hybrid DFT (HSE06) run on Ba₄NBr₄F in I222, No. 23 finished: theoretical energy band gap = 2.6 eV
DD-r2SCANH with spin-orbit coupling run on tellurite (tellurium dioxide) finished: theoretical energy band gap = 4.1 eV [experiment: optical gap 3.7 eV (optical absorption)]
DFT (r2SCAN) run on RhLaGe₃ in I4mm, No. 107 finished: theoretical energy band gap = 0.0 eV [experiment: band gap 0 eV (a metal, no gap)]
hybrid DFT (HSE06) run on PdK₂I₆ in P4/mnc, No. 128 finished: theoretical energy band gap = 0.8 eV
DFT (r2SCAN) run on Ru₃CoCa₂B₄ in P4̄m2, No. 115 finished: theoretical energy band gap = 0.0 eV
r2SCAN+rVV10 run on PdCl₂ (palladium(II) chloride) in C2/m, No. 12 finished: theoretical energy band gap = 0.9 eV
hybrid DFT (HSE06) run on Cd2OS in I-42d finished: theoretical energy band gap = 1.3 eV
DFT (r2SCAN) run on NdHg6As in P4/nmm (remark: 4f levels left out) finished: theoretical energy band gap = 0.0 eV
HSEsol run on Cu₂SiSe₃ in Cc, No. 9 finished: theoretical energy band gap = 1.5 eV
HSE06+D3 run on Sn₂Zr₂Se₅S in Pmn2₁, No. 31 finished: theoretical energy band gap = 1.1 eV
hybrid DFT (HSE06) run on CuLuSrSe₃ in Cmcm, No. 63 finished: theoretical energy band gap = 1.9 eV
DFT (r2SCAN) run on Hf₂N (dihafnium nitride) in P4₂/mnm, No. 136 finished: theoretical energy band gap = 0.0 eV